Mo₂S₃Se, freestanding sheet, ε_biax = +2% in plane by DFT (PBE) (remark: doubtful) → EA 4.69 eV
FePt₃Ni₂ intermetallic (Pmmm), ε_biax = +1% in the (001) plane by PET-OMat-S (machine-learned potential) → strain energy 3.016 meV atom⁻¹, mean in-plane stress (negative in compression) 3.537 GPa
fcc cobalt by DFT (PBE) → incompressibility 211 GPa [experiment: bulk modulus = 187 GPa (fcc)]
sodium lanthanum cobalt oxide (NaLa₄CoO₈) (Cmmm) by PBE+U → largest atomic spin magnetic moment 1.830 μ_B
Li2VOsO6 (R3) by MACE-MPA-0 (machine-learned potential) → single-crystal elastic constant C44 76.16 GPa
cesium silver oxide (CsAgO) (I4/mmm) by PET-OMat-S (machine-learned potential) → cell volume per atom 28.3 Å³ per atom [experiment: volume = 26.96 Å³/atom (diffraction)]
LuIn2Ga (P4/mmm) by SevenNet-0 (machine-learned potential) → cell volume per atom 22.7 Å³ per atom
HfZrN₂F₂ (P4̄m2) by DFT (PBE) → orientationally averaged effective hole mass (harmonic average) 1.550 m_0
molybdenum rhenium selenide (MoReSe₄) (P6̄m2), at a pressure of 6 GPa by r2SCAN+D3(BJ) → cell volume per atom 18.5 Å³ per atom
Y₂C₂IBr, freestanding sheet, +2% uniaxial strain along the shortest lattice vector by DFT (r2SCAN) (remark: doubtful) → vacuum work function 4.50 eV
CuSbF₂Br₂ (P4mm) by PBE+D3 → D(E) averaged from about 0.2 eV below to about 0.2 eV above EF 0.115 states/eV per atom
Ge₂SnSe₂Te (I4/mmm) by MACE-MPA-0 (machine-learned potential) → cell volume per atom 26.1 Å³ per atom